chalcopyrite InAuSe2 | r2SCAN | formation enthalpy -0.38 eV atom⁻¹
NiVO6H6 [R3, no. 146] | r²SCAN+U+rVV10 | largest atomic magnetic moment 1.69 μB | μ_0M_s 0.34 T | energy change from FM to the most stable non-FM ordering 6 meV per magnetic atom
intermetallic Ba2ZnBi2 [Ibam, no. 72] | r2SCAN | formation enthalpy -0.94 eV atom⁻¹
lithium aluminum boride LiAl2B6 [P6/mmm, no. 191] | PBE | average volume per atom 8.7 Å³ per atom
RbPF6 [Pa-3] | an optimally tuned hybrid with spin-orbit coupling | calculated E_gap 14.58 eV
RbBaBi [P-62m] | HSE06 | calculated E_gap 0.57 eV
MnBeSiO4 [Pc, no. 7] | PBE | largest atomic magnetic moment 3.99 μB | μ_0M_s 0.00 T | energy change from FM to the most stable non-FM ordering -17.1 meV per magnetic atom
UAsTe [I4/mmm] | r2SCAN (remark: the magnetic order is undecided) | magnetic moment per atom 0.80 μB/atom [lab value: saturation moment per atom 0.43 μB (magnetization)]